DFT results

With DFT (LDA), we obtain for the Mg₃S₂Se (010) surface [#9] (thickness t = 6.1 Å) a calculated Eg^dir of 2.624 eV.
With HSE06+D3(BJ), we obtain for Al2Se3 [P3m1] a calculated Eg^dir of 2.690 eV. As measured, Al2Se3 (defect wurtzite, P63mc) has a band gap of 3.1 eV (300 K).
With HISS, we obtain for the ordered Sr₀.₅Ca₀.₅O₂ (010) surface [#12] (thickness t = 7.1 Å) a calculated Eg^dir of 4.516 eV.
With HISS, we obtain for the (11-20) surface of Cs2SnHgBr6 [R-3] (12.0 Å film) a calculated Eg^dir of 2.543 eV.
With DFT-PBEsol, we obtain for monoclinic hafnium(IV) oxide [#14] a calculated Eg^dir of 4.046 eV. In the lab, it shows a smallest direct gap of 5.61 eV (monoclinic, powder, 300 K, diffuse reflectance).
Calculations on a (101̄0)-oriented surface of scandium silver selenide (ScAgSe₂) [#164] (thickness t = 16.7 Å) with MVS yield a calculated Eg^dir of 1.289 eV.
Calculations on a (110)-oriented surface of radium telluride (RaTe) [#225] (thickness t = 12.6 Å) with N12-SX yield a calculated Eg^dir of 2.091 eV.
Calculations on a (100) film of ZnSr₂PAs (thickness ≈ 14 Å, indices referred to the ordered cell) with HSE12+SOC yield a calculated Eg^dir of 1.348 eV.
Calculations on a (112̄0)-oriented surface of cesium silver gold telluride (Cs₂AgAuTe₂) [#187] (thickness t = 7.1 Å) with HSE12 yield a calculated Eg^dir of 2.640 eV.
With SOGGA, we obtain for a (100) film of silver zinc gallium sulfide (AgZn₂GaS₄) (approximately 11 Å in thickness, {110}-oriented in the parent tetragonal frame, oxygen in place of the outermost sulfur) a calculated Eg^dir of 1.812 eV.
With DFT-HSE06, we obtain for the (010) surface of Si [P21/m] (3.8 Å film, hydrogen-capped) a calculated Eg^dir of 3.760 eV and an excess energy per unit surface area vs. the bulk and free H₂ molecules of 0.059 J/m². Measurements on bulk Si (diamond, Fd-3m) find a smallest direct gap of 3.4 eV (approximate).
With sX-LDA, we obtain for CdSn4Se5 [I4/m] (remark: doubtful: the cell's symmetry or starting geometry may have kept it from a lower structure) a calculated Eg^dir of 0.402 eV.